First-principles data

With PET-OMat-S (machine-learned potential), we obtain for CN₂VZr₂ in Cm a heat of formation of -0.9 eV per atom.
Measurements on Ga2S3 (Cc) find a band gap of 2.8 eV. Calculations on monoclinic Ga2S3 in Cc with DD-RSH-CAM yield a computed direct band gap of 3.537 eV.
Calculations on N₄TiW₃ in P3m1 with GGA-PBEsol yield a volume of 12 Å3/atom.
Calculations on ordered MgHf₀.₅Ti₀.₅O₃ in R3 (uniaxial strain ε = -1.5% along [0001]) with SevenNet-0 (machine-learned potential) yield a strain energy per atom of 1.559 meV per atom and a uniaxial stress (+ tensile, − compressive) of -2.991 GPa.
With GGA-PBEsol, we obtain for CdCuLa₂ in P4/mmm (fixed La₂AgCu cell) a near-Fermi-level density of states (DOS, window half-width ≈ 0.2 eV) of 0.934 states/eV per atom, an average electron speed at the Fermi level of 3.645 10⁵ m/s, a ħω_p (directional average) of 4.460 eV, an ab-plane unscreened plasma frequency of 4.405 eV, a c-axis Drude plasma frequency of 4.566 eV and a direction-averaged ρλ of 11.88 10⁻¹⁶ Ω m².
With HISS, we obtain for Cd₂Mg₃S₆Zn in P3m1 a computed direct band gap of 3.293 eV.
With rVV10, we obtain for NaVOBr3Cl in P1 a heat of formation of -1.6 eV per atom.
With WC, we obtain for TiMoSi2 in C2/m a near-Fermi-level density of states (DOS, window half-width ≈ 0.2 eV) of 0.653 states/eV per atom and an average electron speed at the Fermi level of 4.607 10⁵ m/s.
With HSE06, we obtain for As₂O₃Zr₃ in Cmcm a computed band gap E_g of 0.8 eV.
With HSE06, we obtain for BaGe₂MgPt in I4̄m2 a computed band gap E_g of 0.0 eV.
With GGA-PBEsol, we obtain for ordered Sr₀.₅Ca₀.₅CO₃ in R3̄ a shear sound speed (polycrystalline) of 2.928 km/s and a θ_D from elastic constants of 414.4 K.
When unstrained BN (F-43m) is measured, the volume is 5.91 Å³/atom (diffraction). Calculations on zinc blende BN (uniaxial strain ε = +3.6% along [001]) with TM yield a volume of 6 Å3/atom.